Computed values

| Formula | Space group | System | Functional | Remark | Result | experiment |
|---|---|---|---|---|---|---|
| monoclinic NbWS4 | Cm, no. 8 | under +1.8% shear between [001] and [010] | PBE+D3(BJ) | - | DOS within ~0.2 eV of EF 0.449 states/eV per atom; strain energy 1.496 meV atom⁻¹; shear stress τ 1.493 GPa | - |
| cubic Ba3GeSe4 | Pm-3m, no. 221 | - | PBEsol | - | elastic stiffness c44 13.48 GPa | - |
| Sr3HfMn2O9 | P4mm | -1.5% biaxial strain in the (001) plane | r2SCAN+rVV10 | - | calculated energy gap 0.00 eV | - |
| tetragonal In2CdF4 | I4/mmm, no. 139 | at the lattice parameters of In2FeF4 | r²SCAN | - | calculated lowest direct band-gap energy E_dir 2.578 eV | - |
| Hf2ZrTiO8 | P-42m | - | PBEsol | - | minimum optical phonon frequency ω_min at the Γ point (imaginary modes negative) 101.9 cm^-1; ε∞ (isotropic average) 5.649; mean long-wavelength refractive index 2.377; refractive index difference ne − no 0.000 | - |
| Ba2SbI | P3m1 | - | PBEsol | - | calculated density 4.290 g cm⁻³; average nearest-neighbor distance 3.423 Å; unit-cell parameter a 5.082 Å; c 9.056 Å; mean first-shell distance at the Ba site 3.478 Å | - |
| trigonal W3VS7Se | P3m1, no. 156 | biaxial ε∥ = +2.4%, (0001) plane | PBE+D3(BJ) | - | unit-cell parameter a 3.243 Å; c 23.89 Å; calculated density 6.912 g cm⁻³; average nearest-neighbor distance 2.419 Å; shortest S–neighbor distance in the first coordination shell 2.369 Å; longest S bond length in the first coordination shell 2.426 Å | - |
| rhombohedral LiBiO3 | R-3c, no. 167 | - | LDA | - | electron effective mass m* 0.56 m₀ | - |
| Mg2SnSiN4 | I-4 | - | PET-OMat-S+D3(BJ) (machine-learned potential) | - | cell volume per atom 12.2 Å^3/atom | - |
| orthorhombic HfSnO4 | Cmmm, no. 65 | - | GW (G0W0 from PBE) | - | calculated energy gap 4.06 eV | - |
| orthorhombic ordered Mg0.5Zn0.5O | Pmc21, no. 26 | at the lattice parameters of CdZnO2 | WC | - | bulk modulus B 72 GPa | - |
| trigonal Ge2InSbTe5 | P-3m1, no. 164 | biaxial ε∥ = +2.4%, (0001) plane | LDA | - | DOS within ~0.4 eV of EF 0.262 states/eV per atom | - |
| monoclinic InAgO | C2/m, no. 12 | - | SevenNet-0 (machine-learned potential) | - | heat of formation -0.43 eV atom⁻¹ | - |
| ZrSnO4 | C2 | on the lattice of GeSnO4 | HSE06 | - | calculated lowest direct band-gap energy E_dir 4.328 eV | - |
| orthorhombic ordered Ta0.25Nb0.75N | Pmm2, no. 25 | 1.5 GPa | PBE | - | unit-cell parameter a 2.908 Å; b-axis length 2.907 Å; c 10.30 Å; calculated density 9.829 g cm⁻³; average nearest-neighbor distance 2.222 Å; average nearest-neighbor distance at the 6-coordinate N site 2.236 Å | - |
| orthorhombic Ag2CuSn | Pmm2, no. 25 | biaxial ε∥ = +2%, (001) plane | MACE-MPA-0 (machine-learned potential) | - | strain energy 3.519 meV atom⁻¹; average in-plane normal stress (+ tensile, − compressive) 1.546 GPa | - |
| cubic TlI | F-43m, no. 216 | - | r2SCAN+rVV10 | - | cell volume per atom 59.4 Å^3/atom | TlI (Pm-3m): volume 36.99 Å³/atom (diffraction) |
| Sc2GaAlO6 | P-6m2 | -3% biaxial strain in the (0001) plane | GW (G0W0 from PBE) | - | calculated lowest direct band-gap energy E_dir 5.666 eV | - |
| cubic Ba2YTaO6 | Fm-3m, no. 225 | - | PBEsol | - | cell volume per atom 15.0 Å^3/atom | - |
| monoclinic In2GaYN4 | Pm, no. 6 | 1.5 GPa | HSE06@PBE | - | calculated lowest direct band-gap energy E_dir 1.695 eV | - |
| monoclinic CdMnTe2 | Cm, no. 8 | biaxial ε∥ = -0.75%, (001) plane | PBEsol | - | cell volume per atom 31.5 Å^3/atom | - |
| monoclinic Ga2AlBAs4 | Cm, no. 8 | - | r²SCAN | doubtful: the result may have an error that comes from the set-up or the analysis | mean first-shell distance at the As site 2.332 Å | - |
| orthorhombic Fe4WTeO12 | Cmmm, no. 65 | - | PET-OMat-S (machine-learned potential) | without LO-TO splitting | top zone-centre optical mode 814 cm^-1 | - |
| hexagonal SrGaSn | P63/mmc, no. 194 | - | MACE-MPA-0 (machine-learned potential) | - | cell volume per atom 28.4 Å^3/atom | volume 27.91 Å³/atom (diffraction) |